Compound & Symmetry & System & observed & Functional & Remark & Result \\
\hline
Se$_2$Zr & No. 164 & - & - & PBE+D3(BJ) & - & elastic constant C44 15.38 GPa \\
LaFeO2S & P4/mmm & - & - & GGA-PBE & - & density of states within about 0.2 eV of the Fermi level 0.574 states/eV per atom; spin polarisation near the Fermi level -58.17 %; largest spin moment on one atom 2.779 μB \\
As$_3$In$_3$V$_2$ & No. 155 & - & - & GGA-PBE & - & magnetic moment 0.5 μB/atom \\
BiCr$_2$P & No. 187 & - & - & GGA-PBE & - & density of states within about 0.2 eV of the Fermi level 0.539 states/eV per atom; mean Fermi velocity 3.563 10⁵ m/s; spin polarisation near the Fermi level 4.04 %; largest spin moment on one atom 2.877 μB \\
In2PAs & P3m1 & -1.5% uniaxial strain along [0001] & - & GGA-PBE & - & calculated smallest direct gap 0.239 eV \\
AlGe$_2$S$_5$Sb & - & freestanding sheet, +1.6% equibiaxial in-plane strain & - & GGA-PBE & doubtful & electron affinity 4.2 eV \\
ClNZr & - & freestanding sheet, -1.2% equibiaxial in-plane strain & - & GGA-PBEsol & - & mean distance to the nearest neighbour 2.276 Å; height between the outermost atoms 5.673 Å; shortest distance from N to its first shell of neighbours 2.119 Å; longest distance from N to its first shell of neighbours 2.125 Å \\
GaN & - & P = 12 GPa & GaN (P63mc) at ambient pressure: volume = 11.52 Å³/atom (diffraction) & PET-OMAD-S (machine-learned potential) & - & volume 11 Å³/atom \\
Cu$_2$FN & No. 115 & - & - & PET-OMat-S (machine-learned potential) & - & volume 12 Å³/atom \\
Bi2Os2O7 & Fd-3m & -0.75% biaxial strain in the (001) plane & - & SevenNet-l3i5 (machine-learned potential) & - & energy relative to the unstrained cell 1.038 meV/atom; mean in-plane stress, positive in tension -1.708 GPa \\
Al$_2$In$_2$P$_3$Sb & No. 35 & - & - & PET-OMAD-S (machine-learned potential) & - & shear modulus (Hill average) 30.32 GPa; Young's modulus (Hill average) 78.67 GPa; Poisson's ratio (Hill average) 0.297; Vickers hardness (empirical estimate) 4.578 GPa; longitudinal speed of sound in a polycrystal 5.016 km/s; transverse speed of sound in a polycrystal 2.694 km/s \\
AgMo & No. 65 & uniaxial strain ∥ [100]: -3% & - & AM05 & - & density of states within about 0.2 eV of the Fermi level 0.677 states/eV per atom; mean Fermi velocity 5.677 10⁵ m/s; energy relative to the unstrained cell 1.949 meV/atom; uniaxial stress, positive in tension -1.620 GPa \\
PS$_3$Ti & No. 148 & -2% equibiaxial strain in (0001) & - & PBE+D3(BJ) & - & magnetic moment 0.1 μB/atom \\
HfN$_4$TiZr$_2$ & No. 12 & uniaxial strain ∥ [001]: +2% & - & SCAN & - & density of states within about 0.2 eV of the Fermi level 0.364 states/eV per atom \\
PbGeF8 & C2/m & - & - & PBE+D3(BJ) & - & density 5.178 g/cm³; mean distance to the nearest neighbour 1.904 Å; lattice constant b 4.158 Å; lattice constant c 8.180 Å; β of the conventional cell 116.8 °; mean distance from the Pb site to its 6 nearest neighbours 2.095 Å \\
Ge$_2$Se$_3$Sn$_4$Te$_3$ & No. 10 & P = 8 GPa & - & LDA & - & volume 24 Å³/atom \\